First-principles data

* tetragonal potassium tetrafluoroaurate (I4/mcm, tetragonal): PBEsol formation energy per atom -1.8 eV/atom
* tetragonal CaRuPtSi2 (I-4m2, tetragonal): PBEsol electron-phonon resistivity at 300 K 12 micro-ohm cm
* rhombohedral NaTaN2 (R-3m, rhombohedral), under an applied pressure of 5 GPa: WC theoretical band gap 1.2 eV
* α-strontium metasilicate, (001) in-plane biaxial strain of +1.2%: r²SCAN lowest q = 0 optical phonon frequency ν_opt (minus sign if imaginary) 87.17 cm-1, average ε∞ 2.619, long-wavelength index of refraction (isotropic average) 1.618 [measured: unstrained SrSiO3 (C2/c): refractive index = 1.599 (at 589 nm, least principal value, immersion method)]
* orthorhombic K2Li2TiSe4 (C222, orthorhombic), in the unit cell of K2Li2TiTe4: r²SCAN theoretical lowest direct bandgap 2.330 eV
* tetragonal Pb2ClF5 (I4mm, tetragonal): r²SCAN (remark: doubtful: the cell and its end members may not have kept one structure) energy of mixing ΔE_mix (reference states: PbF3 and PbCl3, both in space group Fm-3m) -6.361 meV/atom
* cubic RbNaO (F-43m, cubic): HSE06+BSE binding energy Eb of the lowest-energy direct exciton 0.626 eV, lowest dipole-allowed exciton energy 2.495 eV, strong-absorption onset (α = 10 μm⁻¹) 2.344 eV
* tetragonal strontium metatantalate (P4/mmm, tetragonal): GW (G₀W₀@r2SCAN) theoretical band gap 3.6 eV [measured: SrTa2O6 (Pnma): band gap = 4.4 eV (powder, diffuse-reflection absorption spectroscopy)]
* spinel nickel germanate, under an applied pressure of 16 GPa: rigid-ion Morse (force field) lowest q = 0 optical phonon frequency ν_opt (minus sign if imaginary) 185.6 cm-1
* orthorhombic BeHgZnS3 (Imm2, orthorhombic), (100) in-plane biaxial strain of -1.5%: PBEsol (remark: without LO-TO splitting) highest-frequency Γ mode without LO–TO splitting 543 cm-1
* tetragonal VRhZn (P4/nmm, tetragonal), (001) in-plane biaxial strain of -1%: PBEsol total energy per atom referenced to zero strain 2.055 meV/atom, mean biaxial stress (tension positive) -2.440 GPa
* rhombohedral Sc2PbSnO6 (R3, rhombohedral): LAK (remark: doubtful: it includes the strain energy of another functional's geometry) formation energy per atom -2.7 eV/atom
* rhombohedral CdAlAsTe (R3m, rhombohedral): LDA me* 0.07 m_e
* orthorhombic Hf3TiN4 (Cmmm, orthorhombic): r²SCAN formation energy per atom -1.9 eV/atom
* tetragonal Ir3Si (I4/mcm, tetragonal): HSE06 theoretical band gap 0.0 eV
* SrSnF6 (R-3): PET-MAD-S 1.6 (machine-learned potential) bulk modulus B0 51 GPa
* LaPdGa2Si (I4mm): MACE-MPA-0 (machine-learned potential) (remark: without LO-TO splitting) highest-frequency Γ mode without LO–TO splitting 297 cm-1
* tetragonal BaRu2BP (I4mm, tetragonal): LDA formation energy per atom -0.6 eV/atom
* trigonal cerium oxytelluride (P-3m1, trigonal): TM volume 21 Å3/atom [measured: Ce2O2Te (I4/mmm): volume = 21.38 Å³/atom (diffraction)]
* rhombohedral PbB2ZrO6 (R-3, rhombohedral): SevenNet-l3i5 (machine-learned potential) formation energy per atom -2.5 eV/atom
* tetragonal Sc3ZrCu2 (P4/mmm, tetragonal): PET-OMat-S (machine-learned potential) (remark: without LO-TO splitting) highest-frequency Γ mode without LO–TO splitting 211 cm-1
* WMoSiGe3 (Cm): MACE-MPA-0 (machine-learned potential) volume 15 Å3/atom
* TiV3C4 (Pmm2): PBEsol isotropic aggregate VS 3.799 km/s, Debye temperature from elastic constants 563.9 K
* cubic ScRhNiCu (F-43m, cubic): PBEsol formation energy per atom -0.4 eV/atom